Computed values

1. SnCo3O8 (P63mc): r2SCAN+U NV (300 K) 6.6e+20 per cm³, VB1–VB2 splitting in the spin channel of the VBM 0.00 eV, absolute energy difference between the majority- and minority-spin VBMs 0.01 eV
2. PuAgLiO4 (Imma): r2SCAN+U magnitude of ms(Pu) with SOC 1.74 μB, total spin moment (SOC included) 1.92 μB per formula unit
3. AlCaSr2O4F (Fmmm): r2SCAN meta-GGA 3p orbital population per Al atom (occupied states) 0.7, Al 3p-band center vs. VBM (occupied states) -2.66 eV, 2p orbital population per O atom (occupied states) 5.3, O 2p-band center vs. VBM (occupied states) -1.67 eV, 2p orbital population per F atom (occupied states) 5.8, F 2p-band center vs. VBM (occupied states) -4.58 eV
4. Co2La2Si (C2/c): r2SCAN meta-GGA Re(ε) at 633 nm 1.4, optical dielectric constant (imaginary part, 633 nm) 29
5. Au5La6Ge (Immm): r2SCAN meta-GGA colour parameter L* 79, CIE 1976 a* coordinate 2, b* (CIELAB color) 9, CIELAB chroma C* 9
6. Ir2Ag2O7 (Fd-3m): r2SCAN meta-GGA calculated Eg 0.0 eV
7. In2CaSb (P4/mmm): r2SCAN+rVV10 ΔEf -0.5 eV/atom
8. serpentine Co3Si2O9H4 (P31m): r2SCAN+U+rVV10 avg. Bader charge (Co) 1.44 e, avg. Bader charge (H) 0.58 e, avg. Bader charge (Si) 3.33 e, avg. Bader charge (O) -1.48 e
9. C14H5AsO5S2W (P-1): r2SCAN+rVV10 volume per atom 14 Å³/atom
10. C10H12Br4Cl2CuN2O (P-1): r2SCAN+rVV10 VBM offset between the two spin channels 0.04 eV, conduction band edge splitting ΔEc between spin channels 1.37 eV
11. Ta2MnCa2O8 (C2/c): r2SCAN+U avg. Bader charge (Ca) 1.58 e, avg. Bader charge (Mn) 1.59 e, avg. Bader charge (Ta) 2.95 e, avg. Bader charge (O) -1.33 e
12. Cu3BiRb2F12 (R-3m): r2SCAN meta-GGA Cu magnetic moment 0.96 μB
13. Ag4Sr2SbAs3 (P-4m2): r2SCAN meta-GGA average Bader volume of Sr 20.0 Å³, average Bader volume of Ag 21.4 Å³, average Bader volume of Sb 28.1 Å³, average Bader volume of As 26.1 Å³
14. CuYSi (I41md): r2SCAN meta-GGA volume per atom 19 Å³/atom [lab value: CuYSi (P63/mmc): volume = 18.49 Å³/atom (diffraction)]
15. PaCa2Rb3O6 (C2/m): r2SCAN meta-GGA principal EFG component Vzz at the Ca site 3.02 ×10²¹ V/m², asymmetry parameter of the electric field gradient at Ca 0.08, abs(CQ) for Ca 2.98 MHz, maximum calcium nuclear quadrupole resonance (NQR) frequency 0.639 MHz, principal EFG component Vzz at the Pa site 41.5 ×10²¹ V/m², asymmetry parameter of the electric field gradient at Pa 0.04
16. UKSi2O7 (P4/mbm): HSE06 hybrid DFT calculated Eg 4.0 eV
17. Zr3PS3 (I4132): r2SCAN shifted to the HSE06 gap α_direct at λ = 589 nm 55 per μm, ideal solar cell efficiency for a 0.5 μm thick absorber with direct absorption only 2.4 %
18. AgCeSi2 (Cmcm): r2SCAN meta-GGA magnetic moment 0.0 μB per atom
19. KVO(PO4) (P212121): r2SCAN+U electron m* (∥ a) 24 m_0, electron effective mass along the b axis 32 m_0, electron m* (∥ c) 42 m_0
20. Mg2NiWO6 (P21/c): r2SCAN+U magnetic moment 0.0 μB per atom
21. SnSe (I4mm): r2SCAN+rVV10 shifted to the HSE06 gap refractive index n (λ → ∞) 6.94, ion-clamped dielectric constant 48.2, refractive index n (λ = 589 nm) 5.22, optical birefringence (λ → ∞) 0.379, Δn(589 nm) 0.050, threshold energy for direct absorption of 1 per micrometer 0.29 eV [lab value: SnSe (Pnma): refractive index = 3.8 (at 589 nm), electronic permittivity = 16 (single crystal, along c, 295 K, far-infrared reflectance)]
22. C6H12F6O8S4Sr (C2/c): r2SCAN+rVV10 effective mass of electrons 23.00 m_0
23. YFe2Ni (R-3m): r2SCAN meta-GGA D(EF) 0.72 per eV per atom
24. InTi6Sb (Pm-3): r2SCAN meta-GGA unscreened Drude plasma frequency ħω_p 2.68 eV, lowest volume plasmon energy Ep 16.63 eV, solar absorptance of an opaque sample 44 %, daylight transmittance of a 10 nm film 21 %, average interband dielectric loss factor ε″ over the 800–2500 nm band 36